We ran Stillinger-Weber (force field) on CdZnSe2 [P3m1] (remark: without LO-TO splitting) and found that its highest optical phonon frequency at Γ is 318 cm^-1.

When LuGaO3 [P63/mmc] (+1% biaxial strain in the (0001) plane, other dimensions held) is calculated with PET-OMAD-S (machine-learned potential) (remark: without LO-TO splitting), the highest optical phonon frequency at Γ is 613 cm^-1.

When 3R-CuInO2 is calculated with DFT-PBE (remark: without LO-TO splitting), the highest optical phonon frequency at Γ is 625 cm^-1. Measurements on CuInO2 (R-3m) find a highest zone-centre phonon of 678 cm⁻¹ (3-layer polytype, powder, Raman).

When B2 RuAl [Pm-3m] is calculated with DFT-PBE (remark: without LO-TO splitting), the highest optical phonon frequency at Γ is 308 cm^-1.

When PtS2 (platinum sulfide) [P-3m1, no. 164] is calculated with GFN1-xTB (tight binding) (remark: without LO-TO splitting), the highest optical phonon frequency at Γ is 255 cm^-1. Experiment gives PtS2 (P-3m1) a highest zone-centre phonon of 343 cm⁻¹ (film, Raman).

We ran MACE-MPA-0 (machine-learned potential) on LaScAl2O6 [R32] (remark: without LO-TO splitting) and found that its highest optical phonon frequency at Γ is 737 cm^-1.

When Cu3Au-type PtCu3 is calculated with DFT-PBE (remark: without LO-TO splitting), the highest optical phonon frequency at Γ is 223 cm^-1.

When PdPtSi2 [Pmc21] is calculated with PET-OMat-S (machine-learned potential) (remark: without LO-TO splitting), the highest optical phonon frequency at Γ is 389 cm^-1.

We ran GFN1-xTB (tight binding) on ordered Si0.5Ge0.5 [Pmna, no. 53] (-3% biaxial strain in the (001) plane) (remark: without LO-TO splitting) and found that its highest optical phonon frequency at Γ is 462 cm^-1. Experimentally, Si0.5Ge0.5 (diamond-type random alloy, Fd-3m) has a highest zone-centre phonon of 490 cm⁻¹ (film, 300 K, Raman scattering).

When the Nb-Mo compound NbMo [Imma, no. 74] is calculated with PET-MAD-S 1.6 (machine-learned potential) (remark: without LO-TO splitting), the highest optical phonon frequency at Γ is 211 cm^-1.

We ran SevenNet-0 (machine-learned potential) on a sheet of SnO (remark: without LO-TO splitting) and found that its highest optical phonon frequency at Γ is 388 cm^-1.

When the Au-Cu-Al compound AuCuAl2 [P-3m1, no. 164] is calculated with EAM (force field) (remark: without LO-TO splitting), the highest optical phonon frequency at Γ is 242 cm^-1.

We ran PET-OMAD-S (machine-learned potential) on a sheet of ZnGeBr6 (remark: without LO-TO splitting) and found that its highest optical phonon frequency at Γ is 259 cm^-1.

When CuAuGe2 [Pmn21] is calculated with PET-OMat-S (machine-learned potential) (remark: without LO-TO splitting), the highest optical phonon frequency at Γ is 208 cm^-1.

We ran PBE+D3(BJ) on SbI3Cl8 [P-1, no. 2] (-0.5% uniaxial strain along [100]) (remark: without LO-TO splitting) and found that its highest optical phonon frequency at Γ is 342 cm^-1.

We ran SevenNet-l3i5 (machine-learned potential) on GdAgOSe [I41md, no. 109] (remark: without LO-TO splitting) and found that its highest optical phonon frequency at Γ is 469 cm^-1.

We ran PET-OMAD-S (machine-learned potential) on ordered Sc0.5In0.5N [R-3m, no. 166] (remark: without LO-TO splitting) and found that its highest optical phonon frequency at Γ is 570 cm^-1.

We ran SevenNet-0 (machine-learned potential) on Nb4CN2 [I4/mmm, no. 139] (remark: without LO-TO splitting) and found that its highest optical phonon frequency at Γ is 567 cm^-1.

We ran GFN1-xTB (tight binding) on ZrGeSi4N8 [Pm, no. 6] (remark: without LO-TO splitting) and found that its highest optical phonon frequency at Γ is 996 cm^-1.

We ran MACE-MPA-0 (machine-learned potential) on CsCl-type LiHg [Pm-3m] (on the lattice of LiIn) (remark: without LO-TO splitting) and found that its highest optical phonon frequency at Γ is 226 cm^-1.

When Nowotny–Juza LiZnN is calculated with DFT-PBEsol (remark: without LO-TO splitting), the highest optical phonon frequency at Γ is 483 cm^-1.

When Na3BiSe4 [I-43m] is calculated with DFT (LDA) (remark: without LO-TO splitting), the highest optical phonon frequency at Γ is 211 cm^-1.

We ran GFN1-xTB (tight binding) on ordered InP0.6As0.4 [R3m, no. 160] (remark: without LO-TO splitting) and found that its highest optical phonon frequency at Γ is 345 cm^-1.

When ordered Sn0.125Si0.375Ge0.5 [Amm2, no. 38] is calculated with GFN1-xTB (tight binding) (remark: without LO-TO splitting), the highest optical phonon frequency at Γ is 338 cm^-1.